Relaxed structures from a DFT study of Ag on Nb's site in LiNbO3 (R3c)

They can include metastable forms and reference structures, such as a clean host or a free molecule. Learned potentials proposed many of the starting structures, and made any amorphous part.

A periodic cell (AgLi16Nb15O48, charge +1, net moment 1 μB), relaxed in DD-RSH-CAM with forces of up to 0.22 eV/Å left:
80
Lattice="-5.1376 -8.8986 0 -10.2753 0 0 -5.1376 -2.9662 -9.2559" pbc="T T T"
Nb -17.959 -10.347 -8.56
Nb -10.272 -5.928 -8.571
Nb -12.867 -10.378 -8.55
Nb -15.403 -5.947 -8.547
O -9.398 -10.46 -7.79
O -14.649 -4.432 -7.771
O -6.787 -2.888 -7.771
O -14.501 -10.635 -7.67
O -17.365 -8.828 -7.666
O -14.386 -7.239 -7.665
O -9.218 -7.176 -7.681
O -11.891 -6.231 -7.687
O -9.733 -4.395 -7.671
O -12.212 -8.935 -7.617
O -6.715 -6.092 -7.618
O -11.919 -2.755 -7.626
Li -12.775 -4.54 -7.094
Li -10.213 -8.826 -7.023
Li -7.807 -4.413 -7.016
Li -15.409 -8.901 -6.939
Ag -5.128 -2.956 -6.521
Nb -12.857 -7.425 -6.23
Nb -7.695 -7.401 -6.225
Nb -10.294 -2.947 -6.229
O -16.031 -10.328 -5.354
O -13.874 -8.707 -5.351
O -8.738 -8.654 -5.365
O -13.421 -5.904 -5.354
O -11.363 -4.232 -5.356
O -8.692 -3.231 -5.355
O -11.057 -10.302 -5.286
O -11.218 -7.702 -5.344
O -16.361 -7.646 -5.342
O -8.285 -5.85 -5.343
O -6.099 -4.424 -5.257
O -13.689 -3.029 -5.261
Li -7.703 -10.266 -4.614
Li -15.324 -5.98 -4.579
Li -10.279 -5.937 -4.644
Li -7.804 -1.535 -4.582
Nb -15.418 -8.893 -3.924
Nb -10.282 -8.829 -3.867
Nb -12.795 -4.481 -3.867
Nb -7.77 -4.479 -3.859
O -6.77 -9.161 -3.056
O -14.834 -7.36 -3.051
O -4.216 -4.675 -3.112
O -7.084 -2.925 -3.108
O -9.249 -1.276 -3.052
O -4.147 -1.306 -3.115
O -11.883 -9.082 -2.978
O -9.637 -7.335 -3.003
O -11.834 -5.788 -3.003
O -6.772 -5.742 -2.96
O -9.397 -4.661 -3.001
O -12.213 -2.979 -2.966
Li -5.14 -2.97 -2.351
Li -12.88 -7.425 -2.294
Li -7.686 -7.435 -2.278
Li -10.282 -2.928 -2.287
Nb -10.273 -5.92 -1.564
Nb -5.16 -5.933 -1.604
Nb -7.716 -1.463 -1.6
Nb -2.562 -1.481 -1.611
O -8.34 -8.853 -0.77
O -13.793 -6.148 -0.76
O -8.722 -2.783 -0.762
O -13.459 -8.854 -0.735
O -11.293 -7.22 -0.692
O -6.167 -7.219 -0.732
O -8.667 -6.147 -0.68
O -10.903 -4.41 -0.685
O -5.746 -4.406 -0.733
O -3.605 -2.758 -0.736
O -11.235 -1.715 -0.729
O -6.102 -1.716 -0.718
Li -5.151 -8.877 -0.07
Li -7.688 -4.408 -0.013
Li -2.598 -4.431 -0.021
Li -5.124 -0.019 -0.019

A periodic cell (AgLi16Nb15O48, charge +1, net moment 5 μB), relaxed in DD-RSH-CAM with forces of up to 0.19 eV/Å left:
80
Lattice="-5.1376 -8.8986 0 -10.2753 0 0 -5.1376 -2.9662 -9.2559" pbc="T T T"
Nb -10.275 -5.926 -8.581
Nb -12.868 -10.39 -8.539
Nb -17.987 -10.349 -8.544
Nb -15.395 -5.935 -8.541
O -9.378 -10.461 -7.766
O -14.652 -4.45 -7.756
O -6.809 -2.883 -7.762
O -14.509 -10.625 -7.669
O -17.365 -8.826 -7.661
O -14.384 -7.242 -7.663
O -9.221 -7.171 -7.685
O -11.889 -6.23 -7.69
O -9.737 -4.393 -7.68
O -12.211 -8.929 -7.613
O -6.72 -6.101 -7.615
O -11.916 -2.76 -7.617
Li -10.212 -8.803 -7.059
Li -12.777 -4.545 -7.103
Li -7.827 -4.432 -7.055
Li -15.413 -8.895 -6.942
Ag -5.14 -2.962 -6.471
Nb -12.855 -7.431 -6.237
Nb -7.69 -7.398 -6.241
Nb -10.302 -2.944 -6.239
O -16.025 -10.329 -5.351
O -8.754 -8.658 -5.372
O -13.414 -5.892 -5.364
O -8.277 -5.846 -5.351
O -11.363 -4.229 -5.355
O -8.687 -3.239 -5.366
O -13.878 -8.698 -5.35
O -16.369 -7.652 -5.339
O -11.217 -7.705 -5.347
O -11.089 -10.388 -5.241
O -6.019 -4.399 -5.237
O -13.735 -2.991 -5.23
Li -10.278 -5.933 -4.654
Li -7.697 -10.233 -4.611
Li -15.299 -6.001 -4.593
Li -7.839 -1.539 -4.591
Nb -15.415 -8.892 -3.919
Nb -10.264 -8.812 -3.868
Nb -12.785 -4.499 -3.866
Nb -7.795 -4.472 -3.865
O -6.769 -9.153 -3.052
O -4.209 -4.677 -3.112
O -7.094 -2.922 -3.108
O -9.254 -1.279 -3.05
O -4.134 -1.296 -3.107
O -11.874 -9.093 -2.998
O -14.824 -7.364 -3.047
O -9.623 -7.333 -3.002
O -11.828 -5.797 -3.002
O -6.757 -5.728 -2.991
O -9.399 -4.658 -3.002
O -12.22 -2.977 -2.986
Li -5.138 -2.965 -2.357
Li -12.868 -7.431 -2.285
Li -7.681 -7.422 -2.278
Li -10.288 -2.933 -2.281
Nb -5.15 -5.931 -1.607
Nb -7.716 -1.465 -1.608
Nb -2.566 -1.48 -1.607
Nb -10.285 -5.925 -1.541
O -8.346 -8.854 -0.769
O -13.79 -6.141 -0.76
O -8.719 -2.787 -0.767
O -13.457 -8.856 -0.735
O -11.288 -7.227 -0.694
O -6.164 -7.211 -0.734
O -8.661 -6.146 -0.684
O -10.908 -4.412 -0.688
O -5.747 -4.403 -0.739
O -3.601 -2.762 -0.74
O -11.235 -1.715 -0.728
O -6.099 -1.719 -0.727
Li -5.146 -8.878 -0.048
Li -7.69 -4.415 -0.015
Li -2.597 -4.432 -0.02
Li -5.131 -0.016 -0.019

A periodic cell (AgLi16Nb15O48, charge -1, net moment 1 μB), relaxed in DD-RSH-CAM with forces of up to 0.11 eV/Å left:
80
Lattice="-5.1376 -8.8986 0 -10.2753 0 0 -5.1376 -2.9662 -9.2559" pbc="T T T"
Li -10.221 -11.777 -9.19
Nb -17.934 -10.31 -8.582
Nb -12.838 -10.368 -8.541
Nb -15.399 -5.895 -8.538
Nb -10.275 -5.923 -8.54
O -9.294 -10.363 -7.91
O -14.463 -10.602 -7.672
O -17.298 -8.793 -7.687
O -12.246 -8.846 -7.68
O -14.398 -7.204 -7.674
O -9.246 -7.196 -7.666
O -11.889 -6.162 -7.664
O -6.743 -6.129 -7.68
O -9.671 -4.396 -7.672
O -11.833 -2.738 -7.658
O -14.757 -4.392 -7.649
O -6.705 -2.75 -7.626
Li -15.396 -8.878 -6.954
Li -10.293 -8.975 -6.93
Li -7.667 -4.402 -6.92
Li -12.889 -4.324 -6.884
Ag -5.109 -2.937 -6.355
Nb -12.847 -7.396 -6.229
Nb -7.701 -7.423 -6.24
Nb -10.284 -2.965 -6.234
O -16.022 -10.335 -5.35
O -13.86 -8.7 -5.364
O -8.692 -8.714 -5.367
O -11.235 -7.641 -5.359
O -6.358 -4.678 -5.359
O -11.308 -4.238 -5.362
O -10.89 -10.295 -5.331
O -16.362 -7.653 -5.346
O -13.471 -5.9 -5.347
O -8.339 -5.926 -5.327
O -13.744 -3.168 -5.314
O -8.67 -3.207 -5.343
Li -12.878 -1.505 -4.696
Li -7.647 -1.519 -4.712
Li -15.388 -5.999 -4.626
Li -10.326 -5.942 -4.594
Nb -10.282 -8.954 -3.948
Nb -15.414 -8.91 -3.923
Nb -7.74 -4.48 -3.857
Nb -12.911 -4.395 -3.941
O -14.826 -7.371 -3.057
O -9.692 -7.383 -3.074
O -11.871 -5.708 -3.066
O -9.41 -4.679 -3.055
O -4.263 -4.666 -3.073
O -7.076 -2.957 -3.062
O -11.908 -9.147 -3.046
O -6.756 -9.133 -3.034
O -12.239 -2.926 -3.007
O -9.27 -1.295 -3.034
O -4.122 -1.279 -3.008
O -6.782 -5.758 -2.92
Li -12.827 -7.367 -2.356
Li -7.749 -7.423 -2.305
Li -10.293 -2.97 -2.306
Li -5.136 -2.956 -2.318
Nb -10.294 -5.918 -1.639
Nb -5.133 -5.925 -1.596
Nb -7.704 -1.452 -1.613
Nb -2.555 -1.474 -1.598
O -11.289 -7.238 -0.795
O -13.738 -6.097 -0.829
O -13.442 -8.856 -0.744
O -8.302 -8.852 -0.717
O -6.134 -7.214 -0.704
O -8.681 -6.168 -0.732
O -10.88 -4.404 -0.728
O -5.737 -4.405 -0.711
O -8.718 -2.763 -0.736
O -3.573 -2.758 -0.721
O -11.212 -1.694 -0.71
O -6.086 -1.718 -0.732
Li -10.273 -8.886 -0.01
Li -12.819 -4.409 -0.025
Li -7.716 -4.44 -0.008

A periodic cell (AgLi16Nb15O48, charge -3, net moment 1 μB), relaxed in DD-RSH-CAM with forces of up to 0.25 eV/Å left:
80
Lattice="-5.1376 -8.8986 0 -10.2753 0 0 -5.1376 -2.9662 -9.2559" pbc="T T T"
Li -15.391 -3.017 -9.127
Nb -17.957 -10.358 -8.554
Nb -15.386 -6.001 -8.594
Nb -12.853 -10.371 -8.546
Nb -10.268 -5.925 -8.522
O -14.628 -4.554 -7.898
O -14.484 -10.587 -7.666
O -9.286 -10.509 -7.728
O -12.219 -8.857 -7.656
O -17.328 -8.841 -7.666
O -14.391 -7.294 -7.682
O -9.275 -7.227 -7.656
O -6.75 -6.172 -7.665
O -11.897 -6.144 -7.664
O -9.643 -4.413 -7.651
O -11.813 -2.762 -7.661
O -6.788 -2.809 -7.741
Li -15.4 -8.897 -6.97
Li -10.306 -8.997 -6.891
Li -7.577 -4.455 -6.905
Li -12.925 -4.354 -6.925
Ag -5.134 -2.985 -6.299
Nb -12.827 -7.379 -6.213
Nb -7.717 -7.399 -6.226
Nb -10.256 -2.973 -6.214
O -13.51 -5.894 -5.351
O -8.36 -5.925 -5.351
O -16.018 -10.336 -5.336
O -13.849 -8.686 -5.331
O -8.685 -8.708 -5.342
O -16.359 -7.639 -5.333
O -11.236 -7.483 -5.327
O -6.256 -4.434 -5.266
O -11.207 -4.267 -5.336
O -13.587 -3.227 -5.284
O -8.638 -3.147 -5.338
O -11.048 -9.999 -5.25
Li -12.842 -10.349 -4.66
Li -5.15 -5.915 -4.677
Li -12.869 -1.508 -4.681
Li -10.252 -5.905 -4.567
Nb -10.341 -8.964 -3.947
Nb -15.408 -8.884 -3.913
Nb -12.894 -4.362 -3.94
Nb -7.594 -4.425 -3.941
O -9.658 -7.32 -3.06
O -11.833 -5.721 -3.06
O -9.311 -4.677 -3.074
O -6.754 -9.106 -3.03
O -14.795 -7.37 -3.026
O -6.709 -5.755 -2.95
O -4.209 -4.654 -3.01
O -12.203 -2.913 -2.976
O -7.041 -2.893 -3.034
O -9.262 -1.274 -3.038
O -4.132 -1.307 -3.027
O -11.907 -9.064 -2.912
Li -7.771 -7.396 -2.339
Li -12.801 -7.349 -2.323
Li -10.242 -3.038 -2.336
Li -5.123 -2.952 -2.318
Nb -10.258 -5.947 -1.727
Nb -5.142 -5.935 -1.588
Nb -7.704 -1.466 -1.593
Nb -2.563 -1.475 -1.601
O -11.284 -7.2 -0.751
O -10.87 -4.403 -0.791
O -8.684 -2.837 -0.82
O -13.467 -8.879 -0.693
O -8.346 -8.85 -0.748
O -6.116 -7.224 -0.695
O -8.652 -6.174 -0.749
O -13.772 -6.136 -0.743
O -5.745 -4.411 -0.696
O -3.58 -2.765 -0.707
O -11.238 -1.696 -0.723
O -6.084 -1.711 -0.693
Li -10.289 -8.855 -0.032
Li -7.72 -4.491 -0.038
Li -12.785 -4.445 -0.048

A periodic cell (AgLi16Nb15O48, charge +1, atomic moments summing to 0.8 μB), relaxed in r2SCAN with forces of up to 0.14 eV/Å left:
80
Lattice="-5.1376 -8.8986 0 -10.2753 0 0 -5.1376 -2.9662 -9.2559" pbc="T T T"
Li -10.273 -2.968 -9.251
Nb -17.97 -10.389 -8.553
Nb -12.859 -10.384 -8.559
Nb -15.43 -5.961 -8.562
Nb -10.273 -5.917 -8.554
O -14.526 -10.568 -7.673
O -9.418 -10.539 -7.658
O -17.3 -8.845 -7.672
O -14.407 -7.302 -7.677
O -9.254 -7.277 -7.681
O -11.937 -6.146 -7.658
O -6.791 -6.115 -7.659
O -14.663 -4.384 -7.671
O -9.595 -4.392 -7.663
O -6.722 -2.921 -7.69
O -11.86 -2.848 -7.682
O -12.129 -8.909 -7.63
Li -10.238 -8.847 -6.992
Li -15.422 -8.909 -6.921
Li -7.69 -4.468 -6.898
Li -12.823 -4.446 -6.898
Ag -5.138 -3.034 -6.413
Nb -12.857 -7.439 -6.236
Nb -7.717 -7.434 -6.232
Nb -10.281 -2.963 -6.231
O -16.112 -10.33 -5.355
O -13.857 -8.796 -5.365
O -8.739 -8.808 -5.381
O -11.16 -7.694 -5.362
O -16.318 -7.612 -5.355
O -6.145 -4.438 -5.427
O -11.288 -4.328 -5.377
O -13.709 -3.177 -5.387
O -11.055 -10.501 -5.261
O -13.511 -5.929 -5.323
O -8.382 -5.891 -5.348
O -8.619 -3.155 -5.34
Li -2.614 -1.506 -4.669
Li -15.406 -5.941 -4.643
Li -10.287 -5.906 -4.625
Li -7.818 -1.499 -4.603
Nb -15.43 -8.894 -3.916
Nb -10.23 -8.853 -3.883
Nb -12.885 -4.431 -3.943
Nb -7.666 -4.43 -3.946
O -11.93 -9.07 -3.056
O -6.705 -5.808 -3.05
O -12.162 -2.906 -3.054
O -6.984 -2.878 -3.08
O -4.154 -1.374 -3.052
O -6.829 -9.076 -3.041
O -14.736 -7.365 -3.038
O -9.547 -7.348 -3.007
O -11.826 -5.79 -3.048
O -9.34 -4.629 -3.028
O -4.247 -4.633 -3.028
O -9.277 -1.36 -3.043
Li -10.266 -2.96 -2.351
Li -12.85 -7.39 -2.327
Li -7.673 -7.405 -2.293
Li -5.131 -2.969 -2.307
Nb -10.28 -5.907 -1.615
Nb -5.154 -5.935 -1.604
Nb -7.703 -1.461 -1.611
Nb -2.557 -1.498 -1.614
O -8.382 -8.863 -0.71
O -13.524 -8.827 -0.738
O -11.266 -7.276 -0.73
O -6.145 -7.304 -0.74
O -13.757 -6.125 -0.704
O -8.61 -6.112 -0.692
O -10.961 -4.375 -0.709
O -5.832 -4.397 -0.724
O -3.562 -2.852 -0.739
O -8.688 -2.821 -0.712
O -11.162 -1.672 -0.725
O -6.032 -1.661 -0.725
Li -5.152 -8.896 -0.022
Li -2.604 -4.466 0
Li -7.704 -4.427 -0.003

A periodic cell (AgLi16Nb15O48, charge -3, atomic moments summing to 1 μB), relaxed in r2SCAN with forces of up to 0.50 eV/Å left:
80
Lattice="-5.1376 -8.8986 0 -10.2753 0 0 -5.1376 -2.9662 -9.2559" pbc="T T T"
Li -5.185 -2.958 -9.102
Nb -12.898 -10.374 -8.584
Nb -17.97 -10.382 -8.545
Nb -15.406 -5.957 -8.546
Nb -10.271 -5.94 -8.532
O -6.892 -2.917 -7.868
O -14.575 -10.55 -7.687
O -9.368 -10.474 -7.73
O -17.273 -8.839 -7.664
O -12.17 -8.834 -7.677
O -14.421 -7.332 -7.668
O -9.3 -7.317 -7.653
O -11.951 -6.093 -7.66
O -6.825 -6.137 -7.675
O -14.671 -4.465 -7.71
O -9.565 -4.408 -7.664
O -11.839 -2.865 -7.669
Li -10.336 -8.987 -6.888
Li -15.413 -8.912 -6.938
Li -12.897 -4.389 -6.882
Li -7.601 -4.433 -6.906
Ag -5.148 -2.961 -6.29
Nb -12.828 -7.419 -6.234
Nb -7.721 -7.423 -6.222
Nb -10.262 -2.997 -6.222
O -11.166 -7.564 -5.357
O -16.078 -10.337 -5.337
O -11.048 -10.173 -5.313
O -13.833 -8.785 -5.345
O -8.664 -8.807 -5.343
O -16.305 -7.604 -5.338
O -13.537 -5.904 -5.346
O -8.432 -5.924 -5.342
O -6.246 -4.478 -5.334
O -11.149 -4.397 -5.342
O -13.4 -3.171 -5.308
O -8.588 -3.113 -5.348
Li -5.14 -5.907 -4.651
Li -12.834 -10.385 -4.642
Li -12.82 -1.491 -4.629
Li -10.269 -5.969 -4.547
Nb -10.308 -9.009 -3.951
Nb -12.881 -4.359 -3.961
Nb -7.603 -4.439 -3.954
Nb -15.402 -8.903 -3.92
O -9.599 -7.381 -3.085
O -11.813 -5.828 -3.078
O -9.357 -4.639 -3.071
O -11.962 -9.059 -2.973
O -6.804 -9.083 -3.041
O -14.707 -7.376 -3.027
O -6.716 -5.844 -2.993
O -4.268 -4.627 -3.039
O -6.992 -2.897 -3.016
O -9.283 -1.373 -3.028
O -4.131 -1.426 -3.046
O -12.104 -2.929 -2.936
Li -12.804 -7.367 -2.312
Li -7.773 -7.414 -2.304
Li -10.237 -3.027 -2.297
Li -5.13 -2.986 -2.291
Nb -10.301 -5.939 -1.725
Nb -5.136 -5.939 -1.606
Nb -7.708 -1.475 -1.593
Nb -2.553 -1.494 -1.596
O -8.455 -8.839 -0.813
O -11.287 -7.291 -0.755
O -8.603 -6.136 -0.797
O -13.551 -8.864 -0.698
O -6.109 -7.302 -0.73
O -13.722 -6.096 -0.738
O -10.932 -4.398 -0.747
O -5.82 -4.394 -0.711
O -8.682 -2.872 -0.742
O -3.557 -2.853 -0.704
O -6.03 -1.664 -0.701
O -11.164 -1.644 -0.702
Li -10.298 -8.868 -0.008
Li -12.803 -4.462 -0.002
Li -7.734 -4.502 -0.017
